DFT results

Calculations on LaY₅Al₂O₁₂ (Cm) with DFT-LDA yield an electron effective mass m* of 0.49 mₑ.
With PET-OMAD-S (machine-learned potential), we obtain for SnO₂ (P4₂/mnm) (lattice fixed to that of PbO₂) a Voigt–Reuss–Hill shear modulus of 55.55 GPa, a Hill Young's modulus E_H of 131.3 GPa, a C11 of 90.16 GPa, a C12 of 35.80 GPa, a C13 of 54.96 GPa and a C33 of 204.1 GPa. In the lab, unstrained SnO2 (rutile, P42/mnm) shows a shear modulus of 101.8 GPa.
Calculations on SiGe (P3m1) with DFT-LDA yield a calculated VBM–CBM gap of 0.46 eV. Experiment gives Si0.5Ge0.5 (alloy, amorphous) an optical gap of 1.43 eV (film, hydrogenated a-Si,Ge:H, about 50 at.% Ge, magnetron sputtered, Tauc plot).
With WC, we obtain for HfTiW₂Mo₂ (Imm2) a volume of 17.4 Å3/atom.
Calculations on La₂RuAlO₆ (R-3) with GGA-PBE yield a magnetization M of 0.10 Bohr magnetons per atom.
With GGA-PBE, we obtain for TiWC (P3m1) a volume of 12.6 Å3/atom.
Calculations on Li₂TlPb (Fm-3m) with r2SCAN meta-GGA (remark: doubtful) yield an electronic DOS in a window of about ±0.2 eV centered on the Fermi energy of 0.416 states/eV per atom and a mean Fermi speed of 11.01 10⁵ m/s.
Calculations on beta-LiAsSe₂ with PET-MAD-S 1.6 (machine-learned potential) yield a volume of 22.8 Å3/atom. As measured, LiAsSe2 (Cc) has a volume of 21.74 Å³/atom (100 K, diffraction).
Calculations on Ti5VO10 (Amm2) (+1% biaxial strain in the (001) plane) with GGA-PBEsol yield a volume of 11.4 Å3/atom.
With GGA-PBEsol, we obtain for BaSi₂ (P6/mmm) (external pressure of 1 GPa) a volume of 23.7 Å3/atom. In the lab, BaSi2 (P6/mmm) at ambient pressure shows a volume of 26.87 Å³/atom (diffraction).
Calculations on GdIn (Pm-3m) with PET-OMat-S (machine-learned potential) yield a C11 of 45.80 GPa, a C12 of 55.89 GPa and a C44 of 43.46 GPa.
With DFT-LDA, we obtain for Ga₂AlAs₃ (P3m1) (remark: without LO-TO splitting) a highest optical phonon frequency at Γ of 372 1/cm.
With r2SCAN+rVV10, we obtain for NbMoSe₄ (P-6m2) (under biaxial strain of -3.6% in the (0001) plane) an electronic DOS in a window of about ±0.2 eV centered on the Fermi energy of 0.475 states/eV per atom.
Calculations on Hf2ZrGeO8 (Amm2) with PET-OMat-S (machine-learned potential) yield a volume of 11.3 Å3/atom.
With MS2, we obtain for A15 V₃Ga a formation enthalpy of -0.23 eV atom⁻¹.
Calculations on Ba₂CoMoO₆ (Fm-3m) (external pressure of 5 GPa) with PBEsol+U yield a magnetization M of 0.30 Bohr magnetons per atom.
Calculations on TiSi3O8 (P3m1) with r2SCAN+rVV10 yield a volume of 18.5 Å3/atom.
Calculations on Pb₂ZrTiO₆ (Pmm2) with SevenNet-0 (machine-learned potential) yield a formation enthalpy of -2.39 eV atom⁻¹.
With GGA-PBE, we obtain for LiH₂OCl (Cmcm) a lattice parameter along the a axis of 7.708 Å, a cell length b of 7.811 Å, a c-axis length of 7.651 Å, a ρ_calc of 1.742 g/cm³, a mean nearest-neighbor separation of 1.443 Å and a min. Li–1NN distance of 2.022 Å. In experiments on it, a = 7.626, b = 7.711, c = 7.659 Å (173 K, diffraction, on the paper's own axes). In experiments on LiH2OCl (phase not stated), the density is 1.8 g/cm³.
With r2SCAN+rVV10, we obtain for As (Cmce) (at 1 GPa) (remark: doubtful: it relaxed to a cell whose proportions differ from the given one's by over 8%) an electronic DOS in a window of about ±0.2 eV centered on the Fermi energy of 0.018 states/eV per atom.
Calculations on Nb6PtAu (Pm-3) with r2SCAN meta-GGA yield an electronic DOS in a window of about ±0.2 eV centered on the Fermi energy of 1.151 states/eV per atom.
Calculations on Pb4SiGe5 (Imm2) with DFT-LDA (remark: doubtful: it includes the strain energy of another functional's geometry) yield a formation enthalpy of 0.27 eV atom⁻¹.
With GGA-PBE, we obtain for V3Pd12Ga (P-6m2) a formation enthalpy of -0.31 eV atom⁻¹.
With GGA-PBE, we obtain for AlBN₂ (R3m) (remark: without LO-TO splitting) a highest optical phonon frequency at Γ of 1006 1/cm.